Computed values

[RPA on RPBE's orbitals, for r²SCAN+rVV10's lowest face] AlB [R3m]: RPA surface energy = 0.84 J/m²
[r2SCAN] Hf3GeO8 [I-42m]: D_calc = 9.43 g/cm^3, signed distance to the hull of all other phases (positive above) = 12 meV atom⁻¹, cohesive energy per atom = 7.11 eV atom⁻¹
[r²SCAN+U] Mn7CrSi16O40 [P1]: modulus of elasticity in shear = 81 GPa, Young modulus = 203 GPa
[r2SCAN] WSi2P4 [P6_3/mmc]: D_calc = 4.50 g/cm^3, signed distance to the hull of all other phases (positive above) = -18 meV atom⁻¹, cohesive energy per atom = 4.71 eV atom⁻¹
[r²SCAN+rVV10] Ra4BaO5 [I4/m]: D_calc = 8.20 g/cm^3, signed distance to the hull of all other phases (positive above) = 6 meV atom⁻¹, cohesive energy per atom = 4.96 eV atom⁻¹
[r2SCAN] Ta2NbC3 [P6_3/mmc]: bulk modulus B = 328 GPa
[HSE06] Tl3Y5O12 [R-3]: calculated min. direct gap = 2.89 eV, D_calc = 7.00 g/cm^3, signed distance to the hull of all other phases (positive above) = 26 meV atom⁻¹
[r2SCAN] RuN2 [Pnnm]: modulus of elasticity in shear = 181 GPa, Young modulus = 454 GPa
[HSE06] Li2Si4O9 [C2/c]: calculated min. direct gap = 7.36 eV
[r2SCAN] La4Sc4AsSe10Br [P1], (01-1) surface: γ_surf = 0.57 J/m²
[r2SCAN] Zr5Sn3O [P6_3/mcm]: D_calc = 7.74 g/cm^3, signed distance to the hull of all other phases (positive above) = 13 meV atom⁻¹, cohesive energy per atom = 5.71 eV atom⁻¹, D(E_F) = 0.55 per eV per atom
[r²SCAN+D4] HAsO3 [P-1]: bulk modulus B = 82 GPa
[HSE06] Li10BaLa4Al4SiO20 [Cm]: signed distance to the hull of all other phases (positive above) = 38 meV atom⁻¹
[r2SCAN] Ti2P3 [P63/mmc], no spin: calculated bandgap energy = 0.00 eV
[HSE06] La8Bi7IO32 [P1]: cell volume per atom = 14.8 Å³ per atom
[HSE06] LaTaO4 [C2/c] (remark: without LO-TO splitting): top zone-centre optical mode = 815 1/cm [experimental value: LaTaO4 (P21/c): highest zone-centre phonon 832 cm⁻¹ (polycrystal, 97.5% dense, infrared reflectivity fit)]
[r²SCAN+rVV10] LaSb [P63/mmc]: formation energy per atom = -1.22 eV atom⁻¹ [experimental value: LaSb (Fm-3m): formation enthalpy -261.1 kJ/mol (300 K, direct-reaction isoperibol calorimetry)]
[r2SCAN] NaCuSnTe2 [Pnma], (201) surface: γ_surf = 0.19 J/m²
[an estimate of Ce³⁺'s light (PBEsol ΔSCF and a learned potential's force constants, scaled to measurement)] Sr3Ta2O8 [C2/c]: estimated Ce³⁺ 5d–4f photoluminescence (PL) energy = 2.77 eV
[HSE06] TlZnScSe3 [R3m], elements: metals: formation energy E_f of the most favorable swap defect between two different elements = 1.45 eV
[r2SCAN] Os9Cu7Zn2H2 [P3m1], no spin: cell volume per atom = 12.6 Å³ per atom
[PBEsol] Nb6AlBi [P4/mmm]: cell volume per atom = 19.1 Å³ per atom
[HSE06] Hf16Zr8Ge7RuO64 [P-42m]: calculated bandgap energy = 3.41 eV
[r²SCAN+rVV10] SnNb2S4 [R-3m]: D_calc = 5.10 g/cm^3, signed distance to the hull of all other phases (positive above) = 37 meV atom⁻¹, cohesive energy per atom = 5.29 eV atom⁻¹, D(E_F) = 0.58 per eV per atom